r2SCAN meta-GGA gives a neutral missing arsenic atom (V_As) (site 1 of 2) in ordered GaAs0.25Sb0.75 in Cm, no. 8 (32-site supercell, all Δμ = 0 relative to the elemental phases) a defect formation enthalpy ΔH_f of 3.26 eV.
DFT (PBEsol) gives tellurium on the sulfur site (Te_S) (site 1 of 3) in ordered PbS0.5Se0.5 in Pm, no. 6 (substituted fraction x = 1/12) a substitution energy E_sub of 0.49 eV.
MS1 predicts that a neutral missing iron atom (V_Fe) (site 2 of 4) in Hf3Fe8Ga in Cm, no. 8 (36-site supercell) has a D(E) averaged from about 0.4 eV below to about 0.4 eV above E_F of 0.757 states/eV per atom, a DOS spin polarization near E_F of -19.43 %, a M_tot per cell of 40.97 Bohr magnetons and a maximum local spin moment of 2.253 Bohr magnetons.
r2SCAN+rVV10 gives romarchite (tin(II) oxide) a D(E) averaged from about 0.4 eV below to about 0.4 eV above E_F of 0.041 states/eV per atom.
evGW@r2SCAN gives MgTaVO6 in Cm, no. 8 a calculated E_g of 5.54 eV.
DFT (PBEsol) predicts that calcium on the lanthanum site (Ca_La) in La2Ru3Fe in R-3m, no. 166 (substituted fraction x = 1/8) has a substitution energy E_sub of 0.67 eV.
v2-sregTM gives a neutral missing nickel atom (V_Ni) in PtNiGe in P4/nmm, no. 129 (24-site supercell) a D(E) averaged from about 0.4 eV below to about 0.4 eV above E_F of 0.227 states/eV per atom.
r2SCAN meta-GGA gives Sc2V2As3PO16 in Cm, no. 8 a cell volume per atom of 11.9 Å^3/atom.
r2SCAN+SOC gives the ZrCuSi(001) surface in Pnma, no. 62 (10.8 Å thick) (remark: doubtful: it includes the strain energy of another functional's geometry) a surface formation energy of 2.39 J m⁻².
r2SCAN meta-GGA gives a neutral Ga vacancy in Mg5Ga4Al4 in P-1 (26-atom cell) an average nearest-neighbor outward relaxation at the defect site of -0.020 angstrom and a maximum host-atom displacement of 0.129 angstrom.
GAM gives a neutral missing chromium atom (V_Cr) in TaCrGaC in P-6m2, no. 187 (32-site supercell) a D(E) averaged from about 0.4 eV below to about 0.4 eV above E_F of 0.490 states/eV per atom, a DOS spin polarization near E_F of 20.52 %, a M_tot per cell of 10.36 Bohr magnetons and a maximum local spin moment of 2.015 Bohr magnetons.
r2SCAN+rVV10 gives vanadium on the tin site in NbSnS2Se2 in P-3m1, no. 164 (substituted fraction x = 1/4) a substitution energy E_sub of -1.32 eV.
optB88-vdW predicts that W substituting for Nb (site 2 of 2) in HfNb2Mo3N6 in P312 (1 in 6) (remark: doubtful: it includes the strain energy of another functional's geometry) has a substitution energy E_sub of 1.45 eV.
DFT (PBEsol) predicts that zinc on the palladium site (Zn_Pd) (site 4 of 4) in Sc3Pd7 in P-1, no. 2 (substituted fraction x = 1/21) has a substitution energy E_sub of 0.20 eV.
r2SCAN meta-GGA gives PtNiF2 in R-3m, no. 166 a calculated E_g of 0.00 eV.
WC gives the SrHOBr(11-20) surface in P6_3mc, no. 186 (6.2 Å thick) an IP of 5.50 eV.
r2SCAN meta-GGA predicts that aluminum on the gallium site (Al_Ga) (4-fold site) in Sr2Zn4Ga3Ge in C222, no. 21 (substituted fraction x = 1/9) has a substitution energy E_sub of 0.17 eV.
r2SCAN meta-GGA predicts that NbPd12Sn3 in P4/mmm, no. 123 has a lattice constant a of 3.984 angstrom and a lattice parameter c of 15.96 angstrom.
DFT (PBEsol) predicts that the Ti4SnBiN2(11-20) surface in P-6m2, no. 187 (8.0 Å thick) has a surface formation energy of 1.52 J m⁻².
HSE06 hybrid DFT gives the Au2In2Bi(100) surface in Cmc2_1, no. 36 (8.6 Å thick) an E_vac − E_F of 4.23 eV.
PET-OMat-S (machine-learned potential) gives the Co2NiAl(11-20) surface in R3m, no. 160 (5.1 Å thick) a surface formation energy of 1.91 J m⁻².
DFT (PBEsol) predicts that fluorite-type neptunium dihydride (remark: not the ground state) has a lattice constant a of 5.144 angstrom, a crystallographic density D_x of 11.66 g/cm3, an average nearest-neighbor distance of 2.228 angstrom and a shortest nearest-neighbor distance of 2.228 angstrom. As measured, NpH2 (Fm-3m) has a = 5.343 Å and a density of 10.41 g/cm³ (fluorite).
PET-OMat-S (machine-learned potential) predicts that the TiRhPtZn(100) surface in I-4m2, no. 119 (10.0 Å thick) has a surface formation energy of 1.98 J m⁻².
CAM-B3LYP gives In8TeS2Se5 in P3m1, no. 156 a calculated largest gap near E_F of 3.238 eV and a calculated gap between the highest occupied and lowest unoccupied levels of 3.238 eV.